crystal  symmetry  case  functional  result  experiment
In2Ga4As3Sb3  P31m  (10-10) surface, 6.4 Å film  HSE06  calculated smallest direct gap 1.542 eV  -
AcHO2  P21/m  -  LDA  calculated smallest direct gap 3.256 eV  -
barium tin telluride BaSn2Te3  P-1  (010) surface, 20.9 Å thin film  HSE06  calculated smallest direct gap 0.906 eV  -
RbK2H2F  I4/mmm  (110) surface, 8.4 Å thin film  r²SCAN  calculated smallest direct gap 3.538 eV  -
scandium aluminum nitride ScAl5N6  P31m  (10-10) surface, 4.8 Å thin film  PBEsol  calculated smallest direct gap 2.227 eV  -
Ga3AlBAs5  Imm2  -  HSE06  calculated smallest direct gap 1.302 eV; hole mass (harmonic mean over directions) 0.192 m_e  -
lanthanum copper oxide LaCuO3  Pbcm  (110) surface, 7.6 Å thin film  r2SCAN+D3(BJ)  calculated smallest direct gap 0.795 eV  -
strontium bismuth oxide SrBi2O6  P63/mcm  -  EV93  calculated smallest direct gap 1.822 eV  -
strontium silver bismuth selenide SrAgBiSe3  P21/m  -  LDA  calculated smallest direct gap 0.694 eV  -
Ag2SnS2Te  Cmc21  -  HISS  calculated smallest direct gap 1.614 eV; hole mass (harmonic mean over directions) 0.347 m_e  -
calcium beryllium phosphide CaBe2P2  P-3m1  -  HSE06  calculated smallest direct gap 2.156 eV  -
InGa4NAs4  R3m  (11-20) surface, 3.9 Å thin film  HISS  calculated smallest direct gap 2.973 eV  -
strontium cerium oxide Sr2CeO4  Pbam  (100) surface, 6.1 Å thin film  PBEsol  calculated smallest direct gap 2.117 eV  -
ordered In0.2Ga0.8As  I-4m2  (100) surface, 8.1 Å thin film  HSE06  calculated smallest direct gap 1.724 eV  In0.2Ga0.8As (alloy, F-43m): band gap = 1.13 eV (film, 300 K, direct, epitaxial single crystal on (100) GaAs, n = 1e17 to 1e18 cm-3, electroreflectance)
silver mercury iodide Ag2HgI4  I-42m  (101) surface, 22.6 Å thin film  HSE12s  calculated smallest direct gap 2.574 eV  Ag2HgI4 (I-4): band gap = 2.45 eV (nanostructure, diffuse reflectance)
LiC2HO2  P-1  (010) surface, 4.7 Å thin film  HSE06  calculated smallest direct gap 4.571 eV  -